[AM05] rock-salt SnTe (Fm-3m): VRH shear modulus G = 30.33 GPa, polycrystalline Young's modulus (Hill) = 74.29 GPa, C11 = 131.2 GPa, C12 = 1.81 GPa, C44 = 17.26 GPa, Poisson's ratio (Voigt–Reuss–Hill average) = 0.225 [experiment: shear modulus 19.7 GPa (ultrasonic pulse echo), Young's modulus 51.2 GPa (ultrasonic pulse echo), C11 109.3 GPa (298 K), C12 7.5 GPa (298 K), C44 11.72 GPa (298 K), Poisson's ratio 0.3 (ultrasonic pulse echo)]
[PBE] NaAgClBr (R3m), +3% biaxial strain in the (0001) plane, other dimensions held: wavenumber of the lowest-lying optical phonon at the Brillouin zone centre (negative if imaginary) = 30.43 cm^-1, mean high-frequency relative permittivity = 3.553
[SevenNet-0 (machine-learned potential)] ordered GeS0.5Te0.5 (Cm), +2.4% uniaxial strain along [100] (remark: doubtful: it relaxed to a cell whose proportions differ from the given one's by over 8%): strain energy per atom = 1.198 meV per atom, uniaxial normal stress (compression negative) = 0.510 GPa
[PBE] CrSi2 (Fm-3m): magnetization M = 0.89 μ_B/atom
[EAM (force field)] fcc Cu: polycrystalline longitudinal sound velocity = 4.753 km s⁻¹, transverse acoustic velocity vT in polycrystalline form = 2.317 km s⁻¹, elastic-constant Debye temperature TD = 340.2 K [experiment: longitudinal speed of sound 4700 m/s (mean value), transverse speed of sound 2.26 km/s (polycrystal, 293 K), Debye temperature 315 K (fcc)]
[PBEsol] LaPtSb (P-6m2): elastic-constant Debye temperature TD = 203.9 K
[revTPSS] Sc2Ge2Se5 (P-3m1) (remark: doubtful: it includes the strain energy of another functional's geometry): E_f = -1.05 eV per atom
[PBE+D3(BJ)] MoCrO6 (Pm) (remark: doubtful): effective mass of electrons = 3.23 m₀
[r2SCAN] Lu2GaAlO6 (Cm): E_f = -3.14 eV per atom
[PBE] δ-MoN (P63mc), -0.5% biaxial strain in the (0001) plane: lattice strain perpendicular to the (0001) planes = 0.286 %
[MACE-MPA-0 (machine-learned potential)] Ru4Ge3Sn (R3), +2.4% biaxial strain in the (0001) plane: strain energy per atom = 16.34 meV per atom, average in-plane stress (σxx + σyy)/2 (tensile > 0) = 6.715 GPa
[PET-MAD-S 1.6 (machine-learned potential)] ordered Mg0.2Zn0.8S0.8Se0.2 (R3m): VRH shear modulus G = 29.61 GPa, polycrystalline Young's modulus (Hill) = 77.59 GPa, C11 = 110.8 GPa, C12 = 51.47 GPa, C13 = 40.37 GPa, C33 = 127.0 GPa
[PBEsol] ordered Ge0.25Si0.75 (R3): calculated smallest direct gap = 0.584 eV
[r2SCAN] MnCoPt6 (P4/mmm): lattice parameter a = 3.886 Å, lattice constant c = 7.828 Å, ρ_calc = 18.04 g/cm³, average nearest-neighbor distance ⟨dNN⟩ = 2.740 Å
[r2SCAN+rVV10] Cr3Mn3Zn2C2 (P4mm): electronic DOS in a window of about ±0.2 eV centered on the Fermi energy = 0.340 states/eV per atom, spin polarization near the Fermi level = -8.58 %, maximum site-projected spin moment = 2.992 μB
[MACE-MPA-0 (machine-learned potential)] ordered ScIn0.5Ga0.5O3 (R3) (remark: without LO-TO splitting): highest Γ-point phonon frequency = 617 cm^-1
[SevenNet-0 (machine-learned potential)] Li4CoF7 (F-43m): volume per atom = 12.4 Å³ per atom
[LDA] LiNbO3 (C2/m), -1.6% uniaxial strain along [010]: calculated smallest direct gap = 3.386 eV [experiment: unstrained LiNbO3 (R3c): smallest direct gap 4.0 eV (single crystal, 298 K, direct transition)]
[EAM (force field)] AgCu3Al (R3m): wavenumber of the lowest-lying optical phonon at the Brillouin zone centre (negative if imaginary) = 49.93 cm^-1
[PBEsol] MoP (P-6m2): electronic DOS in a window of about ±0.2 eV centered on the Fermi energy = 0.392 states/eV per atom, average vF = 6.199 10⁵ m/s
[PBE+D3(BJ)] ordered W0.75Mo0.25Se2 (P-6m2), +1% biaxial strain in the (0001) plane, other dimensions held: orientationally averaged effective hole mass (harmonic average) = 0.845 m₀, strain energy per atom = 2.705 meV per atom, average in-plane stress (σxx + σyy)/2 (tensile > 0) = 2.251 GPa
[revPBE+D3] Ga5SbAs6 (Pmm2) (remark: doubtful: it includes the strain energy of another functional's geometry): E_f = -0.20 eV per atom
[SevenNet-0 (machine-learned potential)] Sr2NiCoO6 (P4/mmm): VRH shear modulus G = 41.95 GPa, polycrystalline Young's modulus (Hill) = 112.1 GPa, C11 = 179.2 GPa, C12 = 84.96 GPa, C13 = 89.60 GPa, C33 = 142.4 GPa
[PBE] ordered HgS0.5Se0.5 (P63mc): E_f = -0.19 eV per atom
[PET-OMat-S (machine-learned potential)] brunogeierite (GeFe2O4), -0.75% biaxial strain in the (111) plane: volume per atom = 11.0 Å³ per atom [experiment: unstrained GeFe2O4 (Fd-3m): volume 10.63 Å³/atom (diffraction)]
[PBE0] AgSbS2 (R3m): calculated smallest direct gap = 2.186 eV [experiment: AgSbS2 (miargyrite, monoclinic, Cc): band gap 1.72 eV (powder, diffuse reflectance spectroscopy)]
[PBEsol] K2TaNbO6 (Pm), -1.5% biaxial strain in the (001) plane: wavenumber of the lowest-lying optical phonon at the Brillouin zone centre (negative if imaginary) = 78.94 cm^-1
[PBEsol] ordered Rb0.5Li0.5TaO3 (R32), at 10 GPa: orientationally averaged effective hole mass (harmonic average) = 1.557 m₀
[revTPSS] Fe4N (P-43m): magnetization M = 1.84 μ_B/atom [experiment: Fe4N (Pm-3m): saturation moment per atom 1.77 μB]
[PBE] Na2MnSnTe4 (Cm), +5.4% shear strain between [010] and [100]: magnetization M = 0.44 μ_B/atom
[PBE] SnSi5C3Ge3 (P3m1), -0.5% uniaxial strain along [0001]: volume per atom = 16.7 Å³ per atom
[PBEsol] ZrSiO4 (Cmmm): calculated smallest direct gap = 1.444 eV